Simulation summary

Formula	Symmetry	System	Theory	Remark	Result	measured
In2AlAs3	Cc, no. 9	(010) slab, 19.2 Å thick film	PBEsol	doubtful: it includes the strain energy of another functional's geometry	specific surface energy 0.7 J/m^2	-
MgGeN2	P3m1, no. 156	-	PET-OMat-S (machine-learned potential)	-	elastic stiffness constant C44 57.31 GPa	-
AuSn2Sb2	C2/c, no. 15	-	r2SCAN	doubtful: it includes the strain energy of another functional's geometry	formation energy 0.1 eV per atom	-
YSc2InN4	P2/m, no. 10	neutral yttrium on the indium site, 32-atom host supercell	HSE06	-	calculated widest DOS gap near the Fermi level E_F 1.681 eV; calculated ε(lowest unoccupied) − ε(highest occupied) 1.681 eV	-
HfSnS4	Imma, no. 74	-	r2SCAN	-	average volume per atom 23 Å³ per atom	-
LaNiBP	P4/nmm, no. 129	(100) slab, 10.1 Å thick film	PBEsol	-	density of electronic states g(E) within roughly 0.2 eV on either side of the Fermi level 0.434 states/eV per atom	-
4H-SnS2	-	nanosheet, 2 ML	PET-OMAD-S+D3(BJ) (machine-learned potential)	-	cleavage energy 0.5 J/m^2	-
Al2CTe	R3m, no. 160	-	SevenNet-l3i5 (machine-learned potential)	-	elastic stiffness constant C44 13.01 GPa	-
phenacite-type Ge3N4	-	(0001) slab, 7.7 Å thick film	HSE06@PBE	-	E_vac − E_CBM 4.8 eV	-
La4Se3O4	Amm2, no. 38	neutral vacant selenium site (5-fold site), 33-atom cell, μ_i = μ_i(pure element)	optB86b-vdW	doubtful: it includes the strain energy of another functional's geometry	E_f 0.8 eV	-
InSb	P4/mmm, no. 123	-	PBE	-	average volume per atom 28 Å³ per atom	InSb (F-43m): volume 34.12 Å³/atom (diffraction)
GeSi2N4	Pm, no. 6	sulfur replacing nitrogen (site 6 of 8), 1 in every 16 substituted	r2SCAN	-	M_tot per cell 1 Bohr magnetons; largest single-site spin moment (m_max) 0.249 Bohr magnetons	-
CoCu	P-3m1, no. 164	(10-10) slab, 4.4 Å thick film	RPBE	-	density of electronic states g(E) within roughly 0.2 eV on either side of the Fermi level 0.878 states/eV per atom; spin polarization around the Fermi energy -68.23 %; largest single-site spin moment (m_max) 1.826 Bohr magnetons	-
Sb2S3	Pnma, no. 62	nanosheet, 1-layer-thick film	LDA	doubtful: it includes the strain energy of another functional's geometry	formation energy -0.3 eV per atom	-
Sc6MgCdC2	Fm-3m, no. 225	tin replacing magnesium, 1 in every 4 substituted	PET-OMAD-S (machine-learned potential)	-	ΔE_sub -2.7 eV	-
α-Cr	-	(001) slab, 5.6 Å thick film	PBEsol	doubtful	average nearest-neighbour interatomic distance 2.305 Å; film thickness (nucleus to nucleus) 3.910 Å; shortest nearest-neighbor distance 2.305 Å	-